When Zr3NbO8 (P-43m) is calculated with SCAN, the volume per atom is 11.0 Å^3/atom. We ran PET-MAD-S 1.6 (machine-learned potential) on In4Al3P6As (Cm) and found that its volume per atom is 23.7 Å^3/atom. When InAl2As3 (I-4m2) is calculated with TPSS, the volume per atom is 25.0 Å^3/atom. We ran HSE06 hybrid DFT on Mg3NSb (Pm-3m) and found that its volume per atom is 16.3 Å^3/atom. When ZrTiNbPd (Cmm2) is calculated with r2SCAN meta-GGA, the volume per atom is 17.9 Å^3/atom. When MgCu2Al3 (P4/mmm) is calculated with DFT (PBEsol), the volume per atom is 14.8 Å^3/atom. When Zn3GaN4 (P-43m) is calculated with PET-OMAD-S (machine-learned potential), the volume per atom is 11.5 Å^3/atom. When Mg2PdO4 (Cmmm) is calculated with r2SCAN+D3(BJ), the volume per atom is 10.7 Å^3/atom. When Al4Te3SeAt4 (P1) (at 0.5 GPa) is calculated with HSE06+D3, the volume per atom is 36.3 Å^3/atom. When In6PSb5 (C222) (under 1 GPa pressure) is calculated with PET-OMat-S (machine-learned potential), the volume per atom is 33.8 Å^3/atom. Experiment gives unstrained LiNbO2 (P63/mmc) a volume of 9.66 Å³/atom (diffraction). When LiNbO2 (P63/mmc) (-1% biaxial strain in the (10-10) plane) is calculated with HISS, the volume per atom is 9.2 Å^3/atom. When InSbSe3 (Cmc2_1) (-3% uniaxial strain parallel to [100]) is calculated with r2SCAN+D3(BJ), the volume per atom is 26.5 Å^3/atom. Experiment gives unstrained LiNbO3 (R3c) a volume of 10.62 Å³/atom (300 K, diffraction). When ferroelectric LiNbO3 (R3c) (-1% biaxial strain in the (0001) plane) is calculated with DFT (PBEsol), the volume per atom is 10.4 Å^3/atom. When SrZnHgAl2 (Cmcm) is calculated with HSE06 hybrid DFT, the volume per atom is 22.2 Å^3/atom. We ran r2SCAN-L on Ca4S3Se (P4/mmm) (at 0.5 GPa) and found that its volume per atom is 23.3 Å^3/atom. When ordered Sc0.5In0.25Ga0.25N (P2/m) is calculated with r2SCAN meta-GGA, the volume per atom is 11.3 Å^3/atom. When Al5P3As2 (R3m) is calculated with r2SCAN meta-GGA, the volume per atom is 21.5 Å^3/atom. When ordered SrRu2GeAs0.5P0.5 (Amm2) is calculated with DFT-LDA, the volume per atom is 17.9 Å^3/atom. We ran PET-OMat-S+D3(BJ) (machine-learned potential) on ordered In0.6Ga0.2Al0.2P (Cm) and found that its volume per atom is 23.2 Å^3/atom. As measured, TaIr3 (Pm-3m) at ambient pressure has a volume of 14.70 Å³/atom (diffraction). When Cu3Au-type TaIr3 (under 2 GPa pressure) is calculated with DFT (PBEsol), the volume per atom is 14.6 Å^3/atom. Experiment gives Rb2GeF6 (P63mc) a volume of 16.35 Å³/atom (diffraction). We ran DFT-LDA on cubic Rb2GeF6 (Fm-3m) and found that its volume per atom is 15.7 Å^3/atom. When Cu2Si (Fm-3m) is calculated with r2SCAN meta-GGA, the volume per atom is 13.7 Å^3/atom. Experimentally, unstrained PbHfO3 (Pbam) has a volume of 13.97 Å³/atom (diffraction). We ran HSE06 hybrid DFT on PbHfO3 (R3m) ((0001) in-plane biaxial strain of -0.75%) and found that its volume per atom is 14.1 Å^3/atom. We ran r2SCAN+D3(BJ) on Lu2H2ClI3 (P3m1) and found that its volume per atom is 23.6 Å^3/atom.